First-principles data

As measured, OZn (P63mc) has a transverse speed of sound of 2.84 km/s (Voigt-Reuss-Hill average of measured elastic constants). As measured, OZn (wurtzite, P63mc) has a Debye temperature of 416 K (extrapolated to 0 K). As measured, OZn (zincite, P63mc) has a longitudinal speed of sound of 6.4 km/s. With SevenNet-l3i5 (machine-learned potential), we obtain for B1 OZn a longitudinal speed of sound in a polycrystal of 6.165 km/s, a transverse speed of sound in a polycrystal of 3.011 km/s and an elastic Debye temperature of 464.2 K.
With SevenNet-l3i5 (machine-learned potential), we obtain for CGe3Si3Sn (Pm) a longitudinal speed of sound in a polycrystal of 5.145 km/s, a transverse speed of sound in a polycrystal of 2.704 km/s and an elastic Debye temperature of 329.2 K.
With PBEsol, we obtain for Co3NiPt (Cm) a longitudinal speed of sound in a polycrystal of 5.701 km/s, a transverse speed of sound in a polycrystal of 3.078 km/s and an elastic Debye temperature of 451.2 K.
With PET-OMat-S (machine-learned potential), we obtain for AgAuCaY (F-43m) a longitudinal speed of sound in a polycrystal of 3.411 km/s, a transverse speed of sound in a polycrystal of 1.730 km/s and an elastic Debye temperature of 200.6 K.
With PBEsol, we obtain for FeIr2Ni8 (C2/m) a longitudinal speed of sound in a polycrystal of 5.643 km/s, a transverse speed of sound in a polycrystal of 3.001 km/s and an elastic Debye temperature of 446.0 K.
Calculations on Al3Ga2NP4 (Imm2) with PET-MAD-S 1.6 (machine-learned potential) yield a longitudinal speed of sound in a polycrystal of 7.161 km/s, a transverse speed of sound in a polycrystal of 4.200 km/s and an elastic Debye temperature of 527.6 K.
Experimentally, AlN (P63mc) has a longitudinal speed of sound of 10.4 km/s, a transverse speed of sound of 6.27 km/s (typical polycrystalline ceramic, density 3.23 g/cm3) and a Debye temperature of 966 K (single crystal, from elastic constants, average of measured single-crystal elastic constants). With LDA, we obtain for zinc-blende AlN a longitudinal speed of sound in a polycrystal of 10.57 km/s, a transverse speed of sound in a polycrystal of 6.187 km/s and an elastic Debye temperature of 942.9 K.
With PBEsol, we obtain for CoNi4RuTa2 (Cmmm) a longitudinal speed of sound in a polycrystal of 5.777 km/s, a transverse speed of sound in a polycrystal of 3.140 km/s and an elastic Debye temperature of 452.5 K.
With PBEsol, we obtain for Rh4As4Te3Se (R3) a longitudinal speed of sound in a polycrystal of 5.380 km/s, a transverse speed of sound in a polycrystal of 3.082 km/s and an elastic Debye temperature of 382.6 K.
With r2SCAN, we obtain for Ca3PCl3 (Pm-3m) a longitudinal speed of sound in a polycrystal of 6.001 km/s, a transverse speed of sound in a polycrystal of 3.588 km/s and an elastic Debye temperature of 397.7 K.
Calculations on Sc3Mn2PdGe3 (Amm2) with PBEsol (remark: not the ground state) yield a longitudinal speed of sound in a polycrystal of 5.590 km/s, a transverse speed of sound in a polycrystal of 3.257 km/s and an elastic Debye temperature of 426.8 K.
Calculations on Al4GaInP6 (P1) with r2SCAN yield a longitudinal speed of sound in a polycrystal of 6.987 km/s, a transverse speed of sound in a polycrystal of 3.982 km/s and an elastic Debye temperature of 475.9 K.